Simulation summary

HSE06@PBE predicts that Ga2PAs (space group P3m1) has a computed energy band gap of 1.62 eV. In experiments on GaP0.5As0.5 (alloy, F-43m), the band gap is 2.05 eV.
DFT-LDA gives Ba4HfSnZr2O12 (space group P4/mmm) a computed energy band gap of 3.23 eV.
B3LYP predicts that half-Heusler TiPtGe (space group F-43m) has a computed energy band gap of 2.15 eV.
HSE06 hybrid DFT predicts that Ca2ZrTiO6 (space group P4/mmm) has a computed energy band gap of 3.94 eV.
GGA-PBE predicts that Ba2ZrTiO6 (space group P4/mmm) has a computed energy band gap of 1.75 eV. In experiments on Ba2ZrTiO6 (alloy, Pm-3m), the band gap is 3.3 eV (diffuse reflectance).
PBE0 gives Sr3SnTi2O9 (space group P4/mmm) a computed energy band gap of 4.05 eV.
GGA-PBE predicts that Pb2Pd3As (space group R-3m) has a computed energy band gap of 0.00 eV.
GGA-PBE gives CuAlCr4S8 (space group F-43m) (remark: doubtful: the gap is so narrow that the bands may be crossed or inverted) a computed energy band gap of 0.05 eV.